Calculated properties

| Compound | Symmetry | Case | measured | Functional | Remark | Result |
|---|---|---|---|---|---|---|
| Ag5BiO5 | C2/m | - | - | DFT-r2SCAN | - | lattice constant a 11.44 Å; lattice constant b 4.405 Å; lattice constant c 7.112 Å; density 8.581 g/cm³; mean distance to the nearest neighbour 2.201 Å; β of the conventional cell 116.5 ° |
| CaMn2O5 | Pmmn | [001] axis strained uniaxially by +1% | - | DFT-r2SCAN | - | lattice constant a 3.733 Å; lattice constant b 11.60 Å; lattice constant c 3.836 Å; density 4.596 g/cm³; mean distance to the nearest neighbour 1.894 Å; shortest distance from O to its first shell of neighbours 1.762 Å |
| Mg2SnO4 | C2/m | [100] axis strained uniaxially by +0.75% | unstrained Mg2SnO4 (Fd-3m): density 4.74 g/cm³ | DFT-r2SCAN | - | lattice constant a 10.89 Å; lattice constant b 3.166 Å; lattice constant c 5.127 Å; density 4.790 g/cm³; mean distance to the nearest neighbour 1.971 Å; shortest distance from O to its first shell of neighbours 1.959 Å |
| Hf2Fe2Ir4CoNi3Ga4 | Fmm2 | - | - | DFT-PBEsol | - | lattice constant a 7.912 Å; lattice constant b 7.922 Å; lattice constant c 13.68 Å; density 13.56 g/cm³; mean distance to the nearest neighbour 2.552 Å |
| BiAs3Se6 | P2_1/m | -0.75% isotropic strain within the (001) plane | - | DFT-HSE06 | - | lattice constant a 11.65 Å; lattice constant b 3.801 Å; lattice constant c 12.70 Å; density 5.588 g/cm³; mean distance to the nearest neighbour 2.510 Å; shortest distance from Bi to its first shell of neighbours 2.745 Å |
| Sr2LaTaO6 | R-3 | - | - | DFT-HSE06 | - | lattice constant a 6.052 Å; lattice constant c 14.38 Å; density 6.456 g/cm³; mean distance to the nearest neighbour 2.137 Å |
| Ni3AgSn3 | Cm | - | - | DFT-PBEsol | - | lattice constant a 12.02 Å; lattice constant b 4.085 Å; lattice constant c 5.052 Å; density 9.021 g/cm³; mean distance to the nearest neighbour 2.546 Å; β of the conventional cell 108.2 ° |
| Ti3MoSi4 | Pm | -4.5% isotropic strain within the (001) plane | - | DFT-r2SCAN | - | lattice constant a 4.733 Å; lattice constant b 3.488 Å; lattice constant c 6.751 Å; density 5.244 g/cm³; mean distance to the nearest neighbour 2.393 Å; shortest distance from Ti to its first shell of neighbours 2.450 Å |
| NiPtAg4Cu10 | Pm | [001] axis strained uniaxially by +3% | - | DFT-r2SCAN | - | lattice constant a 4.578 Å; lattice constant b 2.663 Å; lattice constant c 17.66 Å; density 10.23 g/cm³; mean distance to the nearest neighbour 2.575 Å; shortest distance from Ag to its first shell of neighbours 2.642 Å |
| AuVS2 | R-3m | - | - | DFT-r2SCAN | - | lattice constant a 3.237 Å; lattice constant c 22.57 Å; density 7.588 g/cm³; mean distance to the nearest neighbour 2.341 Å; shortest distance from V to its first shell of neighbours 2.349 Å; longest distance from V to its first shell of neighbours 2.349 Å |
| Al5NPAs3 | R3m | pressurized to 3 GPa | - | DFT-HSE06 | - | lattice constant a 3.770 Å; lattice constant c 46.46 Å; density 3.525 g/cm³; mean distance to the nearest neighbour 2.243 Å; shortest distance from As to its first shell of neighbours 2.364 Å; longest distance from As to its first shell of neighbours 2.416 Å |
| MgCdGe2O4 | Pmm2 | - | - | DFT-HSE06 | - | lattice constant a 3.232 Å; lattice constant b 7.994 Å; lattice constant c 4.620 Å; density 4.813 g/cm³; mean distance to the nearest neighbour 1.961 Å |
| TaMo3S4Te4 | Pm | - | - | r²SCAN+D3(BJ) | - | lattice constant a 5.844 Å; lattice constant b 3.360 Å; lattice constant c 13.56 Å; density 6.909 g/cm³; mean distance to the nearest neighbour 2.521 Å; β of the conventional cell 90.27 ° |
| SnGeSeTe | Pm | -3% biaxial strain in the (001) plane | - | r²SCAN+rVV10 | - | lattice constant a 4.583 Å; lattice constant b 3.980 Å; lattice constant c 11.70 Å; density 6.191 g/cm³; mean distance to the nearest neighbour 2.690 Å; shortest distance from Ge to its first shell of neighbours 2.524 Å |
| Cu2CdO4 | I4_1/a | +1.5% isotropic strain within the (001) plane | - | DFT-HSE06 | - | lattice constant a 5.783 Å; lattice constant c 9.189 Å; density 6.559 g/cm³; mean distance to the nearest neighbour 1.903 Å; shortest distance from Cu to its first shell of neighbours 1.826 Å; longest distance from Cu to its first shell of neighbours 1.827 Å |
| InGaSSe | Pmn2_1 | -1% isotropic strain within the (001) plane | - | DFT-r2SCAN | - | lattice constant a 3.826 Å; lattice constant b 4.846 Å; lattice constant c 10.36 Å; density 5.112 g/cm³; mean distance to the nearest neighbour 2.439 Å; shortest distance from S to its first shell of neighbours 2.380 Å |
| UGeSe | I4/mmm | - | a = 3.932, c = 16.966 Å (UGeTe type); UGeSe (tetragonal, P4/nmm): density 9.86 g/cm³ (calculated from X-ray lattice parameters) | DFT-PBEsol | - | lattice constant a 3.907 Å; lattice constant c 16.05 Å; density 10.57 g/cm³; mean distance to the nearest neighbour 2.818 Å; shortest distance from Se to its first shell of neighbours 2.846 Å; longest distance from Se to its first shell of neighbours 2.909 Å |
| GaSb3S3Te3 | Pm | - | - | r²SCAN+D3(BJ) | - | lattice constant a 6.965 Å; lattice constant b 3.937 Å; lattice constant c 10.29 Å; density 5.524 g/cm³; mean distance to the nearest neighbour 2.689 Å; β of the conventional cell 103.0 ° |
| chalcopyrite-type ZnSnP2 | - | +3% isotropic strain within the (110) plane | unstrained ZnSnP2 (I-42d): a = 5.65, c = 11.3 Å; unstrained ZnSnP2 (chalcopyrite, I-42d): density 4.53 g/cm³ (from lattice constants) | DFT-HSE06 | - | lattice constant a 5.708 Å; lattice constant c 11.68 Å; density 4.299 g/cm³; mean distance to the nearest neighbour 2.447 Å; shortest distance from P to its first shell of neighbours 2.419 Å; longest distance from P to its first shell of neighbours 2.558 Å |
| Mn3Pb | P4mm | - | - | DFT-r2SCAN | - | lattice constant a 4.130 Å; lattice constant c 4.199 Å; density 8.623 g/cm³; mean distance to the nearest neighbour 2.921 Å |
| MgCd2Te3 | C2 | - | - | DFT-PBEsol | - | lattice constant a 7.799 Å; lattice constant b 4.477 Å; lattice constant c 10.32 Å; density 5.822 g/cm³; mean distance to the nearest neighbour 2.824 Å |
| Fe6Ga2N | P4/mmm | +1.6% biaxial strain in the (001) plane | - | DFT-PBEsol | - | lattice constant a 3.763 Å; lattice constant c 6.878 Å; density 8.331 g/cm³; mean distance to the nearest neighbour 2.149 Å; shortest distance from Ga to its first shell of neighbours 2.533 Å; longest distance from Ga to its first shell of neighbours 2.664 Å |
| Ga7P5Sb2 | R3m | +0.75% isotropic strain within the (10-10) plane | - | DFT-PBEsol | - | lattice constant a 3.969 Å; lattice constant c 68.95 Å; density 4.662 g/cm³; mean distance to the nearest neighbour 2.395 Å; shortest distance from P to its first shell of neighbours 2.347 Å; longest distance from P to its first shell of neighbours 2.419 Å |
| MgHgSn2As4 | I-4 | - | - | DFT-r2SCAN | - | lattice constant a 6.120 Å; lattice constant c 11.98 Å; density 5.639 g/cm³; mean distance to the nearest neighbour 2.623 Å |
| S | R-3m | - | - | r²SCAN+D3(BJ) | doubtful | lattice constant a 3.179 Å |
| Rb2Ag3CrO4 | Ibam | - | - | PBE+U | - | lattice constant a 5.784 Å; lattice constant b 11.51 Å; lattice constant c 12.42 Å |
| Ca2TaO3 | Immm | pressurized to 12 GPa | - | DFT-r2SCAN | - | lattice constant a 3.046 Å; lattice constant b 4.513 Å; lattice constant c 10.08 Å; density 7.407 g/cm³; mean distance to the nearest neighbour 2.244 Å; shortest distance from Ca to its first shell of neighbours 2.257 Å |
| Ba2Ca2As2O | I4/mmm | - | - | DFT-r2SCAN | - | lattice constant a 4.719 Å; lattice constant c 16.99 Å; density 4.570 g/cm³; mean distance to the nearest neighbour 2.737 Å |
| wurtzite MgTe | P6_3mc | [11-20] axis strained uniaxially by -3% | unstrained MgTe (wurtzite, P63mc): a = 4.529, c = 7.345 Å, density 3.85 g/cm³ | DFT-HSE06 | - | lattice constant a 4.582 Å; lattice constant c 7.490 Å; density 3.787 g/cm³; mean distance to the nearest neighbour 2.780 Å; shortest distance from Te to its first shell of neighbours 2.780 Å; longest distance from Te to its first shell of neighbours 2.798 Å |
| Nb8Au | I4/mmm | +1% isotropic strain within the (001) plane | - | DFT-r2SCAN | - | lattice constant a 9.836 Å; lattice constant c 3.367 Å; density 9.586 g/cm³; mean distance to the nearest neighbour 2.840 Å; shortest distance from Nb to its first shell of neighbours 2.810 Å; longest distance from Nb to its first shell of neighbours 3.367 Å |
| Sr2RhCdN | P4/mmm | [001] axis strained uniaxially by -2% | - | DFT-r2SCAN | - | lattice constant a 5.505 Å; lattice constant c 3.749 Å; density 5.912 g/cm³; mean distance to the nearest neighbour 2.517 Å; shortest distance from Rh to its first shell of neighbours 1.875 Å; longest distance from Rh to its first shell of neighbours 1.875 Å |
| AuAg4CuSn4 | Pm | -0.5% biaxial strain in the (100) plane | - | DFT-PBEsol | - | lattice constant a 5.977 Å; lattice constant b 4.599 Å; lattice constant c 7.560 Å; density 9.386 g/cm³; mean distance to the nearest neighbour 2.763 Å; shortest distance from Ag to its first shell of neighbours 2.680 Å |